formula & symmetry & case & theory & remark & result & expt. \\
\hline
Cu2 Mn1 Se4 Si1 & I$\bar{4}$2m & biaxially strained by +0.8% in the (001) plane & PBEsol & - & volume 21.1 Å³/atom & - \\
bismuth telluride chloride & P6$_{3}$mc & - & PET-MAD-S 1.6+D3(BJ) (machine-learned potential) & - & direction-averaged lattice contribution to the thermal conductivity at 300 K 2.379 W/mK; lattice thermal conductivity perpendicular to the c axis at 300 K 3.167 W/mK; κ$_{L}$,c(300 K) 0.802 W/mK; isotopically pure lattice thermal conductivity κ$_{pure}$ at 300 K, averaged over x, y and z 2.389 W/mK & - \\
Cd3 Mg1 S1 Te3 & Amm2 & - & r2SCAN & - & lowest optical-branch frequency at the BZ center (negative for an imaginary mode) 30.46 1/cm & - \\
Ni2CuAgC8N8 & Amm2 & - & r2SCAN+rVV10 & doubtful & directionally averaged hole effective mass (harmonic mean) 3.107 m_e & - \\
Sb1 Sc2 Se1 & P4/mmm & - & PBEsol & - & near-Fermi-level density of states (DOS, window half-width ≈ 0.2 eV) 0.454 states/eV per atom; Fermi velocity averaged over the Fermi surface 5.523 10⁵ m/s; polycrystalline shear modulus in the Voigt-Reuss-Hill approximation 45.08 GPa; E$_{Hill}$ 113.5 GPa; single-crystal elastic constant C11 133.0 GPa; single-crystal elastic constant C12 78.84 GPa & - \\
Cu3Si & I4/mmm & - & PBEsol & - & volume 11.5 Å³/atom & - \\
GaBiO4 & Cmmm & +2.25% shear strain between [100] and [001] & BEEF-vdW & without LO-TO splitting & maximum zone-center phonon frequency (no LO-TO splitting) 638 1/cm & - \\
NbTiC2 & Pmmn & on the lattice of ZrTiC2 & PBEsol & - & EPC constant λ 0.687; electron mean free path (EMFP) at 300 K 4.003 nm & - \\
Al3 Co1 Pt2 & P4/mmm & -0.75% axial strain in the [110] direction & r2SCAN & - & lattice constant a 2.819 angstrom; unit-cell parameter c 10.04 angstrom; density 11.02 g/cc; mean nearest-neighbor separation 2.561 angstrom; shortest Co nearest-neighbour distance 2.454 angstrom; maximum distance from Co to its first-shell neighbors 2.465 angstrom & - \\
RuIr2 & Cmcm & on the lattice of RuCu2 & r2SCAN & - & ρ(300 K) 5.9 μΩ-cm & - \\
HfZrTi2N4 & Cmmm & - & LDA & - & enthalpy of formation -2.14 eV per atom & - \\
Mg2Cd3Se5 & R3m & - & r2SCAN & - & density 4.662 g/cc; mean nearest-neighbor separation 2.607 angstrom; lattice constant a 4.287 angstrom; unit-cell parameter c 52.41 angstrom; mean Se-site bond distance (CN = 4) 2.625 angstrom & - \\
K2Ba2BiSb & P-4m2 & -2.25% biaxial strain in the (100) plane & r2SCAN+D3(BJ)-ATM & - & volume 45.8 Å³/atom & - \\
RbBe2F5 & C2 & - & TASK & - & m$_{e}$* 0.62 m_e & - \\
Cu2 Nb1 & P6/mmm & same cell size and shape as NbAu$_{2}$ & HSE06 & - & near-Fermi-level density of states (DOS, window half-width ≈ 0.2 eV) 0.266 states/eV per atom; Fermi velocity averaged over the Fermi surface 5.234 10⁵ m/s & - \\
Ba2 Ca1 F6 & Immm & - & HSE06 & - & computed band-gap energy 8.66 eV & - \\
Al1 Au4 Ca2 Ga1 Mg2 & C222 & -4.5% equibiaxial strain in (010), other strain components zero & SCAN & doubtful & near-Fermi-level density of states (DOS, window half-width ≈ 0.2 eV) 0.389 states/eV per atom & - \\
Pt4AuCuSn2 & Amm2 & - & PBEsol & - & near-Fermi-level density of states (DOS, window half-width ≈ 0.2 eV) 0.366 states/eV per atom & - \\
Br6 Cs2 Fr1 I3 & C2/m & - & r2SCAN & - & density 4.528 g/cc; mean nearest-neighbor separation 2.989 angstrom; lattice constant a 17.81 angstrom; b lattice parameter 6.617 angstrom; unit-cell parameter c 8.791 angstrom; lattice angle β of the conventional cell 107.3 ° & - \\
Al3 As1 N1 P1 & Imm2 & biaxially strained by -2% in the (001) plane & PBEsol0 & - & computed band-gap energy 1.43 eV & - \\
Fe2 La1 P2 & I4/mmm & at a pressure of 6 GPa & HSE06 & - & volume 14.5 Å³/atom & - \\
WVS3Se & P3m1 & - & rVV10 & - & magnetization M 0.14 μ_B/atom & - \\
Zr5Al & Cmmm & - & HSE06 & without LO-TO splitting & maximum zone-center phonon frequency (no LO-TO splitting) 243 1/cm & - \\
WC-type zirconium monotelluride & - & biaxially strained by +1.6% in the (10$\bar{1}$0) plane & mBEEF & - & computed band-gap energy 0.00 eV & - \\
As1 B4 P2 Sb1 & Amm2 & - & SCAN+rVV10 & - & enthalpy of formation -0.08 eV per atom & - \\
spinel MgV$_{2}$O$_{4}$ & - & - & optB88-vdW & not the ground state & near-Fermi-level density of states (DOS, window half-width ≈ 0.4 eV) 0.635 states/eV per atom; DOS spin polarization near E$_{F}$ 77.63 %; maximum local spin moment 1.753 Bohr magnetons & ordered moment = 0.47 μB (for V, the component along c, at a low temperature, by neutron diffraction, on a single crystal) \\
Al3 B4 N7 & R3m & - & sX-LDA & - & computed band-gap energy 4.07 eV & - \\
Ba3In2O6 & I4/mmm & +2% biaxial strain in the (110) plane, other dimensions held & BEEF-vdW & - & computed band-gap energy 0.75 eV & unstrained Ba3In2O6 (tetragonal, I4/mmm): band gap = 2.8 eV (powder) \\
Bi2 Pd1 Pt2 & R$\bar{3}$m & biaxially strained by -2% in the (0001) plane & SevenNet-0 (machine-learned potential) & - & volume 21.8 Å³/atom & - \\
Au2 Ba1 Ga2 Sc1 & P$\bar{3}$m1 & - & r2SCAN+SOC & - & enthalpy of formation -0.83 eV per atom & - \\
Br2 Nb1 Te2 & P$\bar{1}$ & - & rVV10 & - & m$_{e}$* 0.67 m_e & - \\
Hf1 In3 Nb2 Ti6 & Cmmm & +2.4% equibiaxial strain in (001), other strain components zero & r2SCAN & without LO-TO splitting & maximum zone-center phonon frequency (no LO-TO splitting) 234 1/cm & - \\